{"compound": "VZr3Se5Te3", "space_group": "No. 156", "method": "HSE06", "largest local spin magnetic moment μ_spin [μ_B]": 1.930}
{"compound": "Fe6AlSi", "space_group": "No. 166", "method": "LDA", "largest local spin magnetic moment μ_spin [μ_B]": 2.456}
{"compound": "GdBi2O4Cl", "space_group": "No. 123", "method": "r2SCAN", "largest local spin magnetic moment μ_spin [μ_B]": 6.888}
{"compound": "CaCu3O4", "space_group": "No. 65", "system": "uniaxial strain ε = -1% along [010]", "method": "r2SCAN", "largest local spin magnetic moment μ_spin [μ_B]": 0.571, "E_strain [meV atom⁻¹]": 1.239, "stress along the uniaxial loading direction (positive for tension) [GPa]": -3.310}
{"compound": "LiMgFeO3", "space_group": "Imm2", "system": "-1.5% uniaxial strain along [001]", "method": "LMBJ", "largest local spin magnetic moment μ_spin [μ_B]": 4.088}
{"compound": "Rb2VF4", "space_group": "No. 139", "system": "collinear up-up-down state", "method": "HSE06", "largest local spin magnetic moment μ_spin [μ_B]": 2.703, "energy with respect to the calculation started from parallel spins [meV per V atom]": -16.10}
{"compound": "Nb3Co8Pt", "space_group": "No. 156", "system": "at 12 GPa", "method": "r2SCAN", "largest local spin magnetic moment μ_spin [μ_B]": 1.532}
{"compound": "HfVS3Te", "space_group": "No. 156", "method": "HSE06", "remark": "doubtful: the k-mesh, or the interpolation on it, may be too coarse", "largest local spin magnetic moment μ_spin [μ_B]": 1.746}
{"compound": "C8H32B6CrO2", "space_group": "No. 14", "method": "rVV10", "remark": "not the ground state; doubtful: a reported test of magnetic order or of stability may not show what is said of it", "largest local spin magnetic moment μ_spin [μ_B]": 1.549}
{"compound": "CrPt2In", "space_group": "P4/mmm", "system": "+2.4% biaxial strain in the (001) plane, other dimensions held", "method": "SCAN", "largest local spin magnetic moment μ_spin [μ_B]": 3.766}
{"compound": "MgVO3", "space_group": "No. 63", "system": "-2% equibiaxial strain in (010)", "method": "r2SCAN", "largest local spin magnetic moment μ_spin [μ_B]": 1.022, "50th-percentile optical transition energy [eV]": 7.418, "E_strain [meV atom⁻¹]": 7.786, "direction-averaged in-plane stress σ_ip (positive for tension) [GPa]": -4.396}
{"compound": "CoPt3", "space_group": "No. 129", "method": "BEEF-vdW", "remark": "doubtful", "largest local spin magnetic moment μ_spin [μ_B]": 1.838, "observed": "CoPt3 (Pm-3m): ordered moment 1.64 μB (for Co, polarized neutron diffraction)"}
{"compound": "Eu3SnZnTe5", "space_group": "No. 160", "system": "-1.5% equibiaxial strain in (0001)", "method": "HSE06", "largest local spin magnetic moment μ_spin [μ_B]": 6.966}
{"compound": "H4MnNBr3", "space_group": "No. 173", "system": "with the lattice vectors of H4FeNBr3", "method": "r2SCAN", "largest local spin magnetic moment μ_spin [μ_B]": 4.487}
{"compound": "NaMnAsO4", "space_group": "No. 82", "system": "collinear up-up-down state", "method": "DD-RSH-CAM", "largest local spin magnetic moment μ_spin [μ_B]": 4.630}
{"compound": "CeCuHf2N4", "space_group": "No. 63", "method": "HISS", "largest local spin magnetic moment μ_spin [μ_B]": 0.914}
{"compound": "CsVCl3", "space_group": "No. 194", "method": "LDA", "largest local spin magnetic moment μ_spin [μ_B]": 1.967, "observed": "ordered moment 1.9 μB (CsNiCl3 type, single crystal, for V, extrapolated to 0 K)"}
{"compound": "NiGaF5", "space_group": "Immm", "system": "on the lattice of ZnGaF5", "method": "PBEsol+U", "largest local spin magnetic moment μ_spin [μ_B]": 1.823}
{"compound": "ErPdO2", "space_group": "R-3m", "method": "mBEEF", "largest local spin magnetic moment μ_spin [μ_B]": 2.651}
{"compound": "RhSeSO8", "space_group": "Cm", "system": "at 4 GPa", "method": "HSE06+D3(BJ)", "largest local spin magnetic moment μ_spin [μ_B]": 0.553}
{"compound": "LaCrCl2F4", "space_group": "No. 139", "system": "-1% equibiaxial strain in (001)", "method": "PBEsol", "largest local spin magnetic moment μ_spin [μ_B]": 2.777, "E_MAE (easy axis > 0) [meV atom⁻¹]": 0.005, "MCA energy density (+ easy axis, − easy plane) [MJ/m³]": 0.039, "atomic orbital magnetic moment (most magnetic element) [μ_B]": -0.043, "E_strain [meV atom⁻¹]": 3.388, "direction-averaged in-plane stress σ_ip (positive for tension) [GPa]": -2.128}
{"compound": "K2PbMnV2O8", "space_group": "No. 164", "method": "LAK", "largest local spin magnetic moment μ_spin [μ_B]": 4.509}
{"compound": "1T-VTe2", "system": "alternating spin-up and spin-down (10-10) planes", "method": "HSE06+D3(BJ)", "largest local spin magnetic moment μ_spin [μ_B]": 1.743}
{"compound": "Zn2CrAl3O8", "space_group": "No. 166", "method": "PBEsol+U", "largest local spin magnetic moment μ_spin [μ_B]": 2.705}